Computed values

PBEsol run on Ca2Al2O5 in Ima2, at 2 GPa (remark: doubtful) finished: directionally averaged hole effective mass (harmonic mean) = 1.280 m_0
r²SCAN run on Pb3Sn2MgS6 in C2/m finished: directionally averaged hole effective mass (harmonic mean) = 0.137 m_0, G_VRH = 19.92 GPa, Young's modulus E in the Hill approximation = 52.01 GPa, ν_VRH = 0.306, vL (polycrystal) = 3.441 km s⁻¹
r²SCAN run on alpha-cesium lead bromide, uniaxial strain ∥ [001]: -4.5% finished: directionally averaged hole effective mass (harmonic mean) = 0.153 m_0, strain energy per atom = 15.50 meV per atom, uniaxial stress (tension positive) = -2.810 GPa [measured: unstrained CsPbBr3 (Pnma): hole mass 0.26 m_e (angle-resolved photoelectron spectroscopy)]
PBEsol run on CaPb2Te3 in C2/c (remark: doubtful) finished: directionally averaged hole effective mass (harmonic mean) = 0.196 m_0
r²SCAN run on Pb2GeS3 in Amm2, at the lattice parameters of Pb2SnS3 (remark: doubtful) finished: directionally averaged hole effective mass (harmonic mean) = 0.522 m_0
rev-vdW-DF2 run on ScHSSe in Cmc21 finished: directionally averaged hole effective mass (harmonic mean) = 0.481 m_0
r²SCAN run on Mg3Cd4Se7 in R3m, at the lattice parameters of Mg3Zn4Se7 finished: directionally averaged hole effective mass (harmonic mean) = 0.421 m_0
LDA run on Zn3Al2O6 in R3m finished: directionally averaged hole effective mass (harmonic mean) = 1.244 m_0
r2SCAN+rVV10+SOC run on Ag3NbSe2Te2 in Fmm2 (remark: doubtful) finished: directionally averaged hole effective mass (harmonic mean) = 0.512 m_0
HISS run on CH7N7O4 in Pc, ε_biax = -3% in the (001) plane, all other strains zero (remark: doubtful) finished: directionally averaged hole effective mass (harmonic mean) = 3.418 m_0
rVV10 run on C3H3N7S3 in P-1 (remark: doubtful) finished: directionally averaged hole effective mass (harmonic mean) = 5.798 m_0
rev-vdW-DF2 run on CdCN2 (cadmium cyanamide) in R-3m (remark: doubtful) finished: directionally averaged hole effective mass (harmonic mean) = 0.782 m_0
vdW-DF-C09 run on Ba2PbTiO6 in Fm-3m, biaxially strained by +3% in the (001) plane finished: directionally averaged hole effective mass (harmonic mean) = 1.263 m_0, strain energy per atom = 21.96 meV per atom, half-trace of the in-plane stress tensor (compression negative) = 7.780 GPa
LDA run on Tl2LiAlH6 in Fm-3m finished: directionally averaged hole effective mass (harmonic mean) = 0.362 m_0, G_VRH = 20.39 GPa, Young's modulus E in the Hill approximation = 52.87 GPa, elastic stiffness coefficient c11 = 61.12 GPa, elastic stiffness coefficient c12 = 34.32 GPa
r²SCAN run on Y2ScNbO7 in Cmcm finished: directionally averaged hole effective mass (harmonic mean) = 2.577 m_0
LDA run on CH7P7O4 in Pc, 4.5 GPa (remark: doubtful) finished: directionally averaged hole effective mass (harmonic mean) = 1.232 m_0
PBEsol run on KInF3 in R-3 finished: directionally averaged hole effective mass (harmonic mean) = 1.937 m_0, G_VRH = 10.07 GPa, Young's modulus E in the Hill approximation = 27.51 GPa, elastic stiffness coefficient c11 = 60.36 GPa, elastic stiffness coefficient c12 = 37.05 GPa
r2SCAN+rVV10 run on C18H19F2FeN6O3S2 in Cc (remark: doubtful) finished: directionally averaged hole effective mass (harmonic mean) = 6.567 m_0
r²SCAN run on KNaZn3O4 in Cm, biaxially strained by +2.25% in the (001) plane (remark: doubtful) finished: directionally averaged hole effective mass (harmonic mean) = 1.379 m_0
r2SCAN+D4 run on C6H3Cl2NO2 in P21/m, at 4 GPa (remark: doubtful) finished: directionally averaged hole effective mass (harmonic mean) = 3.370 m_0
PBEsol run on MgBeCd4S6 in Cm, at the lattice parameters of MgBeHg4S6 finished: directionally averaged hole effective mass (harmonic mean) = 0.472 m_0
PBEsol run on ScGe3O6H3 in R3m, 6 GPa finished: directionally averaged hole effective mass (harmonic mean) = 3.139 m_0
LDA run on GaCl3 (gallium trichloride) in P21/c, 8 GPa finished: directionally averaged hole effective mass (harmonic mean) = 1.191 m_0
GLLB-SC run on Ga2TeSe4 in I4/m, -1% uniaxial strain along [001] finished: directionally averaged hole effective mass (harmonic mean) = 1.138 m_0